{"compound": "PtS", "space_group": "P4_2/mmc", "method": "PW91", "remark": "without LO-TO splitting", "highest Γ-point phonon frequency [cm⁻¹]": 455}
{"compound": "Se", "space_group": "C2/m", "system": "at 2 GPa", "method": "PBE", "average Fermi velocity [10⁵ m/s]": 5.746}
{"compound": "Ni2InSb", "space_group": "Immm", "system": "under 6 GPa pressure", "method": "PET-OMat-S (machine-learned potential)", "atomic volume [Å³/atom]": 15.5}
{"compound": "SnSi2Ge3", "space_group": "I-4m2", "system": "+1% biaxial strain in the (001) plane", "method": "LDA", "remark": "without LO-TO splitting", "highest Γ-point phonon frequency [cm⁻¹]": 389}
{"compound": "Hf3W2Si3", "space_group": "P6_3/mcm", "method": "PBEsol", "atomic volume [Å³/atom]": 16.3}
{"compound": "Ga5P3As2", "space_group": "R3m", "method": "PBE", "hole effective mass m_h* harmonically averaged over directions [m₀]": 0.147}
{"compound": "ordered AlP0.5As0.5", "space_group": "Pmn2_1", "method": "PBEsol+D3(BJ)", "ΔH_f [eV per atom]": -0.43}
{"compound": "Li2BiNbO6", "space_group": "R-3", "method": "PBE", "elastic stiffness coefficient c13 [GPa]": 83.73, "elastic stiffness coefficient c33 [GPa]": 191.4, "elastic stiffness coefficient c44 [GPa]": 86.53, "VRH Poisson's ratio": 0.240, "longitudinal sound speed in the polycrystalline material [km/s]": 6.077, "isotropic aggregate V_S [km/s]": 3.554}
{"compound": "Y5Pb3", "space_group": "P6_3/mcm", "method": "PET-OMAD-S (machine-learned potential)", "ΔH_f [eV per atom]": -0.65, "observed": "formation enthalpy -518.4 kJ/mol (high-temperature direct synthesis calorimetry)"}
{"compound": "PdPb2", "space_group": "I4/mcm", "system": "(001) in-plane biaxial strain of -1%", "method": "PBEsol", "computed band gap [eV]": 0.00, "observed": "unstrained PdPb2 (C16, I4/mcm): band gap 0 eV (a metal, no gap)"}
{"compound": "Ni5AuZn6", "space_group": "Pmmm", "system": "(100) in-plane biaxial strain of +1%", "method": "LDA", "computed band gap [eV]": 0.00}
{"compound": "CaCdPCl", "space_group": "Pmm2", "method": "RPBE", "atomic volume [Å³/atom]": 25.6}
{"compound": "MnFe2CoNi8", "space_group": "P4mm", "method": "LDA", "magnetic moment [μB per atom]": 1.24}
{"compound": "Li2HSeCl", "space_group": "Imma", "method": "MACE-MPA-0 (machine-learned potential)", "incompressibility [GPa]": 14}
{"compound": "Cd6ZnS7", "space_group": "I-4m2", "method": "LDA", "hole effective mass m_h* harmonically averaged over directions [m₀]": 0.268}
{"compound": "ordered Mg0.75Hg0.25F2", "space_group": "C2/m", "method": "PBE", "m_e* [m₀]": 0.67}